1. Mn2OSe [I-42d], with the lattice vectors of Cd2OSe: GGA-PBEsol net magnetization 2.50 μB per atom
2. FeInLa2O6 [R-3]: MS-PBEl (remark: not the ground state) net magnetization 0.30 μB per atom
3. MnRbSe2 [I-4m2]: LDA net magnetization 1.00 μB per atom
4. Co3Ni [Pm-3m], at 6 GPa: LDA net magnetization 1.30 μB per atom
5. CoTiGe [P6_3/mmc], with the lattice vectors of MnCoGe: WC net magnetization 0.00 μB per atom
6. Mn3Ga2Al [Cmmm], +1.5% shear strain between [010] and [001]: LDA net magnetization 1.20 μB per atom
7. Fe2P (diiron phosphide) [I4/mcm]: GGA-PBEsol net magnetization 0.92 μB per atom [experiment: Fe2P (P-62m): saturation moment per atom 0.98 μB (single crystal, 4.2 K, magnetization along the principal axes)]
8. ReVS3Se [P3m1], with the lattice vectors of WReS3Se: vdW-DF-cx net magnetization 0.03 μB per atom
9. M'-type gadolinium tantalate, [010], [100] shear strain component = +4.5%: PBEsol+U net magnetization 1.17 μB per atom [experiment: unstrained GdTaO4 (C2/c): saturation moment per atom 1.147 μB (powder, saturating magnetisation at 2 K and 9 T)]
10. Co2BaSb2 [I4/mmm], with the lattice vectors of BaRh2Sb2: PBEsol+SOC net magnetization 0.22 μB per atom
11. AlRuBa2O6 [Fm-3m], [110], [001] shear strain component = +4.5%: rev-vdW-DF2 (remark: not the ground state) net magnetization 0.29 μB per atom
12. InRuBa2O6 [Fm-3m], +1% equibiaxial strain in (111): r²SCAN (remark: not the ground state) net magnetization 0.30 μB per atom
13. TiNbCoSi2 [I-4m2], at 5 GPa: LDA net magnetization 0.28 μB per atom
14. Au2Mn [I4/mmm], with the lattice vectors of TiAu2: GGA-PBEsol net magnetization 1.33 μB per atom [experiment: unstrained Au2Mn (I4/mmm): saturation moment per atom 1.16 μB (in a saturating field, field-induced ferromagnetic state, above 20 kOe)]
15. Co5Hf [Cmmm]: LDA net magnetization 0.87 μB per atom
16. Ni2PtCo2 [C2/m]: optB86b-vdW net magnetization 0.99 μB per atom